purple plague (AuAl2), biaxially strained by -0.8% in the (110) plane
functional: PET-OMat-S (machine-learned potential)
mean atomic volume: 18.4 Å³ per atom
measured: unstrained AuAl2 (Fm-3m): volume = 18.00 Å³/atom (diffraction)